DFT results

FeInSi₂ [Cmcm, No. 63]; SevenNet-0 (machine-learned potential) (remark: doubtful: it relaxed to a cell whose proportions differ from the given one's by over 8%); wavenumber of the lowest-lying optical phonon at the Brillouin zone centre (negative if imaginary) 42.35 1/cm
AgH₄WNTe₄ [I4̄, No. 82]; HSE06+D3; average volume per atom 22 Å^3/atom
MnAl₁₂ [Im3̄, No. 204], at 5 GPa; OFR2; D(E) averaged from about 0.4 eV below to about 0.4 eV above EF 0.270 states/eV per atom
MnFeCo6 [I4/mmm]; PET-OMat-S (machine-learned potential); average volume per atom 10 Å^3/atom
NbSn₃S₂Se₆ [P2/m, No. 10], [001] axis strained uniaxially by -1.5%; rev-vdW-DF2; D(E) averaged from about 0.4 eV below to about 0.4 eV above EF 0.294 states/eV per atom; energy relative to the unstrained structure 1.682 meV/atom; σ (uniaxial, tension positive) -1.381 GPa
Ru₄Ni₅Pt [Amm2, No. 38], keeping the Co₄Ni₅Pt lattice; DFT (PBEsol); D(E) averaged from about 0.2 eV below to about 0.2 eV above EF 1.209 states/eV per atom
Cd5HgO6 [C2/m]; optB88-vdW; average volume per atom 13 Å^3/atom
HgZn₆Se₇ [R3m, No. 160]; Stillinger-Weber (force field); wavenumber of the lowest-lying optical phonon at the Brillouin zone centre (negative if imaginary) 26.37 1/cm
Ti₅VAg₈ [Cmmm, No. 65], +2.4% biaxial strain parallel to (001); SevenNet-0 (machine-learned potential) (remark: not the ground state); energy relative to the unstrained structure 8.259 meV/atom; mean in-plane stress (negative in compression) 3.025 GPa
ordered Mg₀.₅Hg₀.₅S [Pmc2₁, No. 26]; r2SCAN meta-GGA; directionally averaged hole effective mass (harmonic mean) 0.567 m₀
BaRuPF [P4/nmm, No. 129], [100] axis strained uniaxially by +1%; PBEsol+DMFT; maximum dynamically screened moment of a d shell in the paramagnetic state 0.073 Bohr magnetons; maximum equal-time d-shell moment 1.423 Bohr magnetons; quasiparticle mass enhancement factor m*/mb 1.099
BaSiO3 [P212121], at 6 GPa; r2SCAN meta-GGA; lattice constant a 4.515 angstrom; lattice parameter b 5.525 angstrom; c-axis lattice parameter 11.80 angstrom; ρ 4.816 g/cm3; mean nearest-neighbour (NN) spacing 1.800 angstrom; min. Ba–1NN distance 2.562 angstrom [lab value: BaSiO3 (P212121): a = 4.58, b = 5.611, c = 12.431 Å (XRD, on the paper's own axes); BaSiO3 (P212121) at ambient pressure: density 4.4 g/cm³]
PbMoSe₄ [P1̄, No. 2]; r2SCAN meta-GGA; average volume per atom 26 Å^3/atom
Cu3CdHfO6 [R3m]; MACE-MPA-0 (machine-learned potential); ΔEf -1.3 eV/atom
SiGe [R3m]; DFT (PBEsol); ΔEf 0.0 eV/atom
KAgZn₂F₆ [P4/mmm, No. 123]; DFT (PBEsol); average volume per atom 13 Å^3/atom
Hf₂FePtSb₂ [I4̄2d, No. 122], -2.4% biaxial strain parallel to (001); r2SCAN meta-GGA; directionally averaged hole effective mass (harmonic mean) 1.412 m₀; energy relative to the unstrained structure 21.41 meV/atom; mean in-plane stress (negative in compression) -7.415 GPa
Zr4N3 [R3m], -0.8% biaxial strain in the (0001) plane; r2SCAN meta-GGA; average volume per atom 14 Å^3/atom
CdPtAu₆ [I4/mmm, No. 139]; DFT (PBEsol); B0 173 GPa
CsKSeF₆ [P312, No. 149]; HSE06 hybrid DFT; absorption edge at α = 10 μm⁻¹ 5.906 eV; reflectance (589 nm) 3.737 %; 589 nm refractive index 1.479; imaginary refractive index (589 nm) 0.000; 193 nm refractive index 1.601; imaginary refractive index (193 nm) 1.607
Na₂H₄ScO₄Cl [P4/nmm, No. 129]; evGW0@r2SCAN; calculated band gap Eg 7.6 eV
Mg₆Co₂Ag [P3̄m1, No. 164]; optB86b-vdW (remark: doubtful: it includes the strain energy of another functional's geometry); ΔEf 0.1 eV/atom
InAl2P3 [Imm2]; r2SCAN meta-GGA; B0 83 GPa
Ca₄NiSe₅ [R3̄m, No. 166]; MACE-MPA-0 (machine-learned potential); ΔEf -1.6 eV/atom
MgZnSi2O6 [P3m1]; DFT (PBEsol); average volume per atom 10 Å^3/atom
Cu₂NCl [P6̄m2, No. 187]; r2SCAN meta-GGA; D(E) averaged from about 0.4 eV below to about 0.4 eV above EF 0.652 states/eV per atom; spin polarization around the Fermi energy -14.95 %; max. atomic spin moment ms 0.700 Bohr magnetons
SnZnSSe [P3m1, No. 156], +3% biaxial strain parallel to (0001), zero out-of-plane strain; r2SCAN+rVV10; average electron effective mass 0.16 m₀
Ti₂Br₅F [Amm2, No. 38]; r2SCAN+D3(BJ); ΔEf -1.9 eV/atom
CoPt₇ [Fm3̄m, No. 225], -1% biaxial strain parallel to (001); r2SCAN meta-GGA; average volume per atom 15 Å^3/atom
YInTi₂O₇ [Imma, No. 74]; HSE06 hybrid DFT; average electron effective mass 0.42 m₀
A-type lanthanum sesquioxide; BLYP (remark: doubtful); directionally averaged hole effective mass (harmonic mean) 1.628 m₀
K₂LiGaF₆ [Fm3̄m, No. 225], at 7.5 GPa; GLLB-SC (remark: doubtful); directionally averaged hole effective mass (harmonic mean) 0.684 m₀